{"formula": "TiSiO₄", "sg": "F4̄3m, cubic", "case": "+1.2% shear strain between [110] and [001]", "xc": "HSE06", "computed band gap [eV]": 5.68}
{"formula": "Sc₂Cl₃Br₃", "sg": "Pm, monoclinic", "xc": "HSE06", "computed band gap [eV]": 3.72}
{"formula": "InAlPAs", "sg": "P3m1", "case": "+1% biaxial strain in the (0001) plane, other dimensions held", "xc": "GW (G₀W₀@PBE)", "computed band gap [eV]": 1.83}
{"formula": "PbSnBr₄", "case": "2D sheet", "xc": "HSE06@PBE", "computed band gap [eV]": 2.99}
{"formula": "AgSbSe2", "sg": "P3m1", "experiment": "AgSbSe2 (Fm-3m): band gap 0.58 eV (298 K)", "xc": "GW (G₀W₀@PBE)", "computed band gap [eV]": 0.66}
{"formula": "CsBrF", "sg": "I4/mmm", "case": "+1.5% biaxial strain in the (001) plane", "xc": "HSE06@PBE", "computed band gap [eV]": 3.90}
{"formula": "HfZrS₄", "case": "2D sheet, +2.4% uniaxial strain along a shortest lattice vector", "xc": "GLLB-SC", "computed band gap [eV]": 2.26}
{"formula": "Ga₄SeS₃", "sg": "P3m1, trigonal", "case": "+1.5% biaxial strain in the (0001) plane", "xc": "PBE0@PBE", "computed band gap [eV]": 2.48}
{"formula": "GaAlO3", "sg": "I4/mcm", "case": "at 16 GPa", "experiment": "GaAlO3 (alloy, R-3c): band gap 6.45 eV (film, XPS energy-loss onset)", "xc": "PBEsol", "computed band gap [eV]": 0.64}
{"formula": "LaScAl2O6", "sg": "I-42m", "xc": "PBEsol0", "computed band gap [eV]": 5.41}
{"formula": "Ga2SeS", "sg": "P-6m2", "case": "-2.4% uniaxial strain along [11-20], other dimensions held", "xc": "HSE06@PBE", "computed band gap [eV]": 1.91}
{"formula": "Ca2SbTaO6", "sg": "I4/m", "case": "at 4 GPa", "xc": "HSE03", "computed band gap [eV]": 2.31}
{"formula": "Cd5PbS6", "sg": "Cm", "case": "on the lattice of Cd5HgS6", "xc": "PBE0@PBE", "computed band gap [eV]": 2.51}
{"formula": "Hf₃SiO₈", "sg": "Cmmm, orthorhombic", "xc": "HSE06", "computed band gap [eV]": 4.45}
{"formula": "Mg₂GeSiN₄", "sg": "Pc, monoclinic", "case": "+2% uniaxial strain along [100], other dimensions held", "xc": "HSE06@PBE", "computed band gap [eV]": 4.82}
{"formula": "Cd₂SSe", "sg": "P4/nmm, tetragonal", "xc": "LAK", "computed band gap [eV]": 0.51}
{"formula": "tetragonal perovskite BaTiO₃", "experiment": "band gap 3.2 eV (undoped)", "xc": "GW (G₀W₀@PBE)", "computed band gap [eV]": 3.30}
{"formula": "face-centered cubic Ag", "case": "at 3 GPa", "experiment": "Ag (Fm-3m) at ambient pressure: band gap 0 eV (a metal, no gap)", "xc": "PBE+D3(BJ)", "computed band gap [eV]": 0.00}
{"formula": "NaInO₂", "sg": "R3̄m, rhombohedral", "experiment": "band gap 3.9 eV (powder)", "xc": "revPBE+D3", "computed band gap [eV]": 1.98}
{"formula": "LiNbS₃", "sg": "R3c, rhombohedral", "case": "+1.5% biaxial strain in the (0001) plane", "xc": "HSE06", "computed band gap [eV]": 1.47}
{"formula": "AuAlS2", "sg": "P4/mmm", "case": "+1% biaxial strain in the (010) plane", "xc": "PBEsol", "computed band gap [eV]": 0.00}
{"formula": "Li₂TaNbO₆", "sg": "R3, rhombohedral", "xc": "PBE", "computed band gap [eV]": 3.53}
{"formula": "SnNbH₄", "sg": "R3̄m, rhombohedral", "xc": "r2SCAN", "computed band gap [eV]": 0.00}
{"formula": "W₂Mo₂SeTe₇", "sg": "Pm, monoclinic", "case": "-1.5% uniaxial strain along [010], other dimensions held", "xc": "HSE06@PBE", "computed band gap [eV]": 1.14}
{"formula": "Ti₅Nb", "sg": "Pmmm, orthorhombic", "case": "+1.2% biaxial strain in the (010) plane", "xc": "optB88-vdW", "computed band gap [eV]": 0.00}
{"formula": "SiO₂", "sg": "Cmcm, orthorhombic", "case": "+0.5% biaxial strain in the (100) plane", "experiment": "unstrained SiO2 (quartz, P3121): band gap 9.0 eV (approximate)", "xc": "HSE06@PBE", "computed band gap [eV]": 7.24}
{"formula": "14H-SiC", "experiment": "SiC (6H, P63mc): band gap 3.0 eV (300 K, indirect)", "xc": "GFN1-xTB (tight binding)", "computed band gap [eV]": 2.17}
{"formula": "GaAl₂BN₄", "sg": "I4̄2m, tetragonal", "xc": "PBE0@PBE", "computed band gap [eV]": 4.97}
{"formula": "TaWC2", "sg": "P4/mmm", "case": "-1.2% biaxial strain in the (001) plane", "xc": "PBEsol", "computed band gap [eV]": 0.00}
{"formula": "GaP", "sg": "R3̄m, rhombohedral", "case": "at 12 GPa", "experiment": "GaP (zincblende, F-43m) at ambient pressure: band gap 2.25 eV (indirect)", "xc": "HSE06@PBE", "computed band gap [eV]": 1.28}
{"formula": "K2Te", "sg": "Fm-3m", "xc": "GW (G₀W₀@LDA)", "computed band gap [eV]": 3.55}
{"formula": "W6Mo", "sg": "Fmmm", "case": "+1.5% uniaxial strain along [010]", "xc": "PBEsol", "computed band gap [eV]": 0.00}